Task: estimate the MACE-MPA-0 (machine-learned potential) result for Cu2O (Pn-3m) (+2.4% biaxial strain in the (110) plane).
Answer: volume 13 Å³/atom
When unstrained Cu2O (Pn-3m) is measured, the volume is 12.97 Å³/atom (diffraction).

Q: What does DFT (LDA) give for La2ScAlO6 (C2/m) (+3% biaxial strain in the (100) plane, other dimensions held)?
A: The hole mass (harmonic mean over directions) is 1.499 m_e, the energy relative to the unstrained cell is 28.42 meV/atom and the mean in-plane stress, positive in tension is 12.38 GPa.